Computed values

PBEsol run on Zr6CO2 (P-31m, no. 162) finished: cell volume per atom = 15.8 Å³/atom
MS2 run on TiPd2O6 (P-31m, no. 162) finished: cell volume per atom = 10.4 Å³/atom
rVV10 run on CH7N7O4 (Pc, no. 7), at 1 GPa finished: cell volume per atom = 8.6 Å³/atom; vs measured: CH7N7O4 (Pc) at ambient pressure: volume = 9.59 Å³/atom (293 K, diffraction)
rVV10 run on PbFe4As10O22 (P-1, no. 2), -0.5% biaxial strain in the (001) plane (remark: not the ground state) finished: cell volume per atom = 15.1 Å³/atom; vs measured: unstrained PbFe4As10O22 (P-1): volume = 15.02 Å³/atom (diffraction)
PBEsol run on ZrOsCoGa (F-43m, no. 216) finished: cell volume per atom = 14.5 Å³/atom
r2SCAN run on V2Ta4C3N3 (P3m1, no. 156) finished: cell volume per atom = 10.4 Å³/atom
PBEsol run on Pt4AuZn3 (I4/mmm, no. 139) finished: cell volume per atom = 14.6 Å³/atom
r2SCAN-L run on LaLuCu2O6 (R32), at 8 GPa finished: cell volume per atom = 10.7 Å³/atom